PBEsol predicts that Ge$_3$STe$_2$ (Cm) has a computed band gap of 0.43 eV. HSE03 gives a sheet of WSSe (P3m1) (4 layers thick) (remark: doubtful: the gap is so narrow that the bands may be crossed or inverted) a computed band gap of 0.10 eV. In the lab, WSSe (P3m1) shows an optical gap of 1.84 eV (film, 1 layer, photoluminescence band centre). HSE06@PBE predicts that Li2Zn2AsP (P-4m2) has a computed band gap of 1.63 eV. PBE gives the (100) RbO surface (Immm) (4.2 Å thick film) a computed band gap of 0.87 eV. PBEsol predicts that PbGeCSi (R3m) has a computed band gap of 0.00 eV. PBEsol gives a sheet of CdO (cadmium monoxide) a computed band gap of 0.00 eV. LAK gives the (100) surface of FeB2 (Pnma) (9.6 Å film) a computed band gap of 0.00 eV. LDA gives the (100) orthorhombic magnesium germanium nitride surface (8.3 Å thick film) a computed band gap of 1.23 eV. As measured, MgGeN2 (Pna21) has a band gap of 4.28 eV (film, optical transmittance). vdW-DF-cx gives scheelite zirconium orthogermanate a computed band gap of 3.88 eV. r²SCAN predicts that the (010) surface of In2AlAs2Sb (Imm2) (8.6 Å film) has a computed band gap of 1.00 eV. r²SCAN predicts that NaLaZr$_2$O$_6$ (Imm2) has a computed band gap of 4.27 eV. PBEsol gives the (010) surface of alpha-SnS (Pnma) (10.1 Å film) (remark: doubtful: this method may have relaxed the cell to another structure than the given one) a computed band gap of 0.77 eV. When bulk SnS (alpha-SnS, orthorhombic Pnma) is measured, the band gap is 1.05 eV. PBEsol predicts that the (100) ordered Mg$_{0.5}$Cd$_{0.5}$F$_2$ surface (Cmmm) (13.9 Å thick film) has a computed band gap of 3.07 eV. HSE06@PBE predicts that InGaSSe (R3m) has a computed band gap of 1.33 eV. r2SCAN+D4 predicts that the (101) surface of Th2Ga (I4/mcm) (9.1 Å film) has a computed band gap of 0.00 eV. HSE06@PBE predicts that ZnCdSeS (Pm) has a computed band gap of 1.98 eV. In experiments on Cd0.5Zn0.5S0.5Se0.5 (wurtzite, P63mc), the band gap is 2.43 eV (film, 300 K, optical transmission).